Computed values

Compound & Symmetry & System & Method & Remark & Result & lab value \\
\hline
ordered In$_{0.2}$Ga$_{0.8}$P & No. 160 & - & PBE & - & cell volume per atom 22.1 Å^3/atom & - \\
bismuth bromide & No. 182 & (0001) in-plane biaxial strain of -4.5% & r2SCAN+D3(BJ) & - & calculated band gap 2.09 eV & - \\
NaFeAsO$_4$ & No. 62 & - & r2SCAN & not the ground state; doubtful: it includes the strain energy of another functional's geometry & enthalpy of formation -1.58 eV atom⁻¹ & - \\
CoNiGeSi & No. 99 & - & PBEsol & - & density 7.656 g/cc; average distance from each atom to its closest neighbor 2.349 Å; unit-cell edge length a 3.150 Å; c-axis length 4.772 Å; average nearest-neighbor distance at the 6-coordinate Co site 2.373 Å & - \\
GeBiInTe4 & - & sheet & LDA & - & calculated E$_g$^dir 0.644 eV & - \\
rutile MgF2 & P42/mnm & -4.5% uniaxial strain along [100] & GW (G0W0@PBE) & - & calculated E$_g$^dir 11.46 eV & unstrained MgF2 (P42/mnm): band gap 12.0 eV \\
Ga$_2$AlPSb$_2$ & No. 156 & (0001) in-plane biaxial strain of +1.5% & r2SCAN+rVV10 & - & density of states within about 0.2 eV of the Fermi energy 0.035 states/eV per atom & - \\
ordered Ge$_{0.4}$Si$_{0.6}$ & No. 166 & - & LDA & - & cell volume per atom 20.4 Å^3/atom & - \\
NaMnAlF$_6$ & No. 150 & - & PBE+U & - & net magnetization 0.56 μB per atom & - \\
TlAlSb2 & P-4m2 & - & revPBE & doubtful: it includes the strain energy of another functional's geometry & enthalpy of formation -0.01 eV atom⁻¹ & - \\
CdI2-type cobalt bromide & - & - & rev-vdW-DF2 & - & unit-cell edge length a 3.679 Å; c-axis length 6.042 Å; density 5.128 g/cc; average distance from each atom to its closest neighbor 2.564 Å & a = 3.7, c = 6.13 Å (CdI2 type (C6)), density 4.909 g/cm³ (hexagonal, 298 K) \\
Na$_3$V$_3$O$_8$ & No. 164 & - & r2SCAN & - & net magnetization 0.00 μB per atom & - \\
body-centered cubic gold & - & - & PBE & doubtful & density 17.88 g/cc; average distance from each atom to its closest neighbor 2.875 Å & Au (Fm-3m): density 19.3 g/cm³ (pure) \\
Li$_2$TaVO$_6$ & No. 148 & - & PBE & - & B$_0$ 149 GPa & - \\
vanadium monoboride & No. 225 & - & PBEsol & - & elastic stiffness coefficient c$_{44}$ 104.3 GPa; Poisson's ratio (Hill) 0.247; v$_L$ (polycrystal) 9.153 km/s; isotropic aggregate V$_S$ 5.305 km/s; Debye temperature derived from elastic moduli 826.2 K & - \\
B1 scandium monosulfide & - & - & SCAN & - & enthalpy of formation -2.16 eV atom⁻¹ & formation enthalpy -413 kJ/mol, or -2.14 eV/atom (powder, 298 K, mass-loss Knudsen effusion) \\
Ga$_2$AlP$_3$ & No. 8 & - & MACE-MPA-0 (machine-learned potential) & - & cell volume per atom 21.0 Å^3/atom & - \\
HfO2 & P42/nmc & -3% biaxial strain in the (001) plane, other dimensions held & PW91 & - & elastic strain energy 39.80 meV per atom; mean in-plane stress σ$_∥$ (positive = tensile) -20.26 GPa & - \\
CdInAlO$_4$ & No. 160 & - & LAK & - & cell volume per atom 12.6 Å^3/atom & - \\
LaSc$_2$BO$_6$ & No. 155 & - & MACE-MPA-0 (machine-learned potential) & - & lowest zone-center optical phonon frequency (negative if imaginary) -76.98 1/cm & - \\
ordered In$_{0.5}$Ga$_{0.5}$Se & No. 23 & +2% equibiaxial strain in (001), other strain components zero & PBE & doubtful: the gap is so narrow that the bands may be inverted & m$_h$* (harmonic average over directions) 0.532 m_e & - \\
Na$_4$SrTe$_2$F$_2$ & No. 123 & - & LDA & - & m$_h$* (harmonic average over directions) 0.967 m_e & - \\
KTlSnF$_6$ & No. 156 & - & PBE & - & B$_0$ 22 GPa & - \\
YFe$_2$B$_2$ & No. 139 & - & PET-OMat-S (machine-learned potential) & - & cell volume per atom 12.3 Å^3/atom & - \\